First-principles data

Formula  Space group  System  Method  Computed smallest direct gap [eV]  experiment
ZrSiC2  P6_3mc  (0001) plane strained biaxially by -2%  optB88-vdW  0.829  -
ordered W0.5Mo0.5Te2  Cm  (100)-plane biaxial strain: +2%, cell clamped out of plane  DFT (LDA)  0.906  -
ordered GeS0.5Se0.25Te0.25  Cm  [001] axis strained uniaxially by +3%  GW (G₀W₀@PBE)  0.434  -
ScInGa2O6  R3  sheared by +4.5% between the [1-100] and [11-20] axes  DFT-PBE  2.981  -
ordered W0.5Mo0.5SeTe  P3m1  at 1.5 GPa  optB88-vdW  1.035  -
NaTlZn2F6  Pmm2  at 5 GPa  HSE06@PBE  5.615  -
alpha-Cr2O3  -  -  DFT-PBEsol  1.437  Cr2O3 (corundum, R-3c): smallest direct gap = 3.2 eV (film, 300 K, UV-Vis-IR absorption)
cubic LaAlO3  Pm-3m  +1.6% biaxial strain in the (001) plane  PW91  3.448  unstrained LaAlO3 (R-3c): band gap = 5.6 eV (single crystal, optical measurement)
ordered AlP0.5As0.25Sb0.25  Cm  lattice fixed to that of Ga4P2AsSb  hybrid DFT (HSE06)  1.432  -
alpha-ZnP2  P4_32_12  -  PBEsol+D3  1.454  smallest direct gap = 2.46 eV (optical spectra)
cubic CdSe  F-43m  lattice fixed to that of CdS  GW (G₀W₀@PBE)  1.481  unstrained CdSe (zincblende, F-43m): band gap = 1.67 eV
CsAg3O2  P-3m1  (0001) plane strained biaxially by +1.6%  HSE06@PBE  2.663  -
ordered Mg0.5Zn0.5Si0.5Ge0.5O3  R3  (0001)-plane biaxial strain: +3%, cell clamped out of plane  hybrid DFT (HSE06)  4.684  -
ordered SnS0.5Se0.5  Amm2  -  r2SCAN+rVV10  0.950  -
Mg2ZnO3  P-3m1  (0001) plane strained biaxially by +1%  PBE0@PBE  4.892  -
ordered W0.5Mo0.5SSe  Pm  -  hybrid DFT (HSE06)  1.711  W0.5Mo0.5SSe (alloy, P63/mmc): optical gap = 1.74 eV (nanostructure, UV-Vis absorbance)
PbMg5S3Se3  Cm  at 4 GPa  DFT (LDA)  2.289  -
Rb2CaH4  I4/mmm  (110) plane strained biaxially by -2%  HSE06@PBE  4.471  -
alpha-cristobalite-like CO2  -  at 4 GPa  GW (G₀W₀@PBE)  9.819  -
GaAs  F-43m  lattice fixed to that of GaP  PW91  1.132  unstrained GaAs (zincblende, F-43m): band gap = 1.43 eV
Ga2AlP3  P3m1  -  DFT (LDA)  1.430  -
MgAl2O4  R3m  -0.5% biaxial strain in the (0001) plane  HSE06@PBE  6.260  -
Al4GeO8  C2/m  -  hybrid DFT (HSE06)  5.996  -
GeZrO4  Cmmm  +2% uniaxial strain along [010]  DFT-PBE  1.436  -